{"formula": "La2IrO6", "sg": "P21/c", "xc": "r²SCAN", "magnetic moment per atom [Bohr magnetons per atom]": 0.00}
{"formula": "AgSbS2", "sg": "Fdd2", "xc": "r2SCAN+rVV10", "magnetic moment per atom [Bohr magnetons per atom]": 0.00}
{"formula": "cubic AuSn2", "sg": "No. 225", "xc": "r²SCAN", "average volume per atom [Å3/atom]": 25.3, "experiment": "AuSn2 (Pbca): volume 23.88 Å³/atom (diffraction)"}
{"formula": "TiWCl6", "sg": "C2", "xc": "r2SCAN+U", "average volume per atom [Å3/atom]": 25.8}
{"formula": "hexagonal Rb2NaP", "sg": "No. 194", "xc": "DD-RSH-CAM with spin-orbit coupling", "theoretical energy gap [eV]": 1.25}
{"formula": "hexagonal Ti4Ga3", "sg": "No. 191", "xc": "a learned potential, on a structure that the potential relaxed and DFT didn't", "MLIP-relaxed volume (no DFT relaxation) [Å3/atom]": 15.76, "formation energy from a machine-learning potential on its own relaxed structure without DFT relaxation [eV/atom]": -0.422, "MLIP energy above competing phases (MLIP-relaxed structure, no DFT relaxation) [meV per atom]": 36}
{"formula": "tetragonal CeTh", "sg": "No. 129", "case": "no spin", "xc": "r²SCAN", "average volume per atom [Å3/atom]": 29.2}
{"formula": "tetragonal TlFe2Se2", "sg": "No. 139", "xc": "r²SCAN", "formation enthalpy [eV/atom]": -0.32}